Q: What does MACE-MPA-0 (machine-learned potential) give for monoclinic ZnHfS2O in #9?
A: The volume is 17.6 Å³ per atom.

Q: What does r2SCAN+D3(BJ) give for monoclinic HfZrS2Te2 in #8?
A: The volume is 27.1 Å³ per atom.

Q: What does SG4 give for rhombohedral Zn5S2Se2Te in #160?
A: The volume is 22.1 Å³ per atom.

Task: estimate the EAM (force field) result for orthorhombic Mg2Pd2Al in #71 (+0.5% uniaxial strain along [001]) (remark: doubtful: it relaxed to a cell whose proportions differ from the given one's by over 8%).
Answer: volume 19.2 Å³ per atom

Task: estimate the vdW-DF3-opt1 result for hexagonal Hf4SnPN2 in #187.
Answer: volume 15.4 Å³ per atom

Task: estimate the r²SCAN result for rhombohedral CsScS2 in #166.
Answer: volume 26.0 Å³ per atom

Task: estimate the optB88-vdW result for tetragonal HfZrAg in #129.
Answer: volume 20.7 Å³ per atom

Q: What does WC give for monoclinic NaGaAs in #12?
A: The volume is 23.4 Å³ per atom.

Q: What does DFT-LDA give for double perovskite MgLa2GeO6 (+3% uniaxial strain along [11-20]) (remark: doubtful)?
A: The volume is 11.5 Å³ per atom.

Task: estimate the HSE result for tetragonal NaKSe in #129.
Answer: volume 31.3 Å³ per atom
Measurements on NaKSe (Pnma) find a volume of 28.00 Å³/atom (diffraction).

Task: estimate the GGA-PBEsol result for cubic Laves phase SrPd2 in Fd-3m.
Answer: volume 19.6 Å³ per atom
Experiment gives it a volume of 19.97 Å³/atom (diffraction).

Q: What does PET-OMAD-S (machine-learned potential) give for orthorhombic Al5P2As2Sb in #44 (at 6 GPa)?
A: The volume is 21.3 Å³ per atom.

Q: What does r²SCAN give for hexagonal SrAgSi in #194?
A: The volume is 25.3 Å³ per atom.

Q: What does DFT-LDA give for tetragonal ZrPd2Ag in #139?
A: The volume is 15.9 Å³ per atom.

Q: What does HISS give for Ca4MgTe3S2 in Imm2?
A: The volume is 27.6 Å³ per atom.

Q: What does GGA-PBEsol give for orthorhombic HfSi2GeO8 in #35?
A: The volume is 9.4 Å³ per atom.

Task: estimate the r2SCAN+D3(BJ)-ATM result for NbMoSi4 in C2/m.
Answer: volume 13.8 Å³ per atom

Q: What does r²SCAN give for tetragonal Ta3IrNi2 in #123?
A: The volume is 14.7 Å³ per atom.

Task: estimate the PET-MAD-S 1.6 (machine-learned potential) result for RbLiZnF6 in P312.
Answer: volume 15.6 Å³ per atom

Task: estimate the revTPSS result for hexagonal YAl2 in #194.
Answer: volume 20.0 Å³ per atom

Q: What does GGA-PBEsol give for trigonal Nb2VC3 in #164?
A: The volume is 10.3 Å³ per atom.

Task: estimate the r²SCAN result for trigonal Ba2H3Br in #164.
Answer: volume 21.9 Å³ per atom
As measured, it has a volume of 21.56 Å³/atom (diffraction).

Q: What does GGA-PBEsol give for rhombohedral Hf2Mn3Ga in #166?
A: The volume is 14.1 Å³ per atom.

Q: What does GGA-PBEsol give for cubic MgTe in #216 (+2% uniaxial strain along [001])?
A: The volume is 33.5 Å³ per atom.
Experiment gives unstrained MgTe (P63mc) a volume of 32.42 Å³/atom (diffraction).